Computed values

Formula; Symmetry; Case; Theory; Volume per atom [Å3/atom]; expt.
GaAgP2Se2S4; No. 1; -; PET-OMat-S+D3(BJ) (machine-learned potential); 21.3; -
Ag5Pt; No. 187; -; DFT-PBEsol; 16.3; -
Ni2MgSi2; No. 139; -; TM; 13.6; -
KAlGeO4; I-4; -; r2SCAN+D3(BJ)-ATM; 15.9; -
AuLiH2; No. 166; -; DFT-r2SCAN; 10.7; -
Ru2Ni2CaBaGe4; No. 21; -; vdW-DF3-opt1; 18.3; -
AuVTi2; No. 123; -; DFT-PBEsol; 15.4; -
GeSiO4; I41md; +1% uniaxial strain along [110]; PET-OMat-S+D3(BJ) (machine-learned potential); 8.8; -
NiSrF6; No. 166; P = 8 GPa; DFT-PBEsol; 11.0; NiSrF6 (R-3m) at ambient pressure: volume 12.02 Å³/atom (diffraction)
ordered Cd0.5Hg0.5Se; No. 122; -; Stillinger-Weber (force field); 27.9; -
PtSnSe4; No. 74; -; DFT-PBEsol; 25.0; -
Ba2SnGe; Amm2; +2.25% biaxial strain in the (001) plane; optB88-vdW; 38.9; -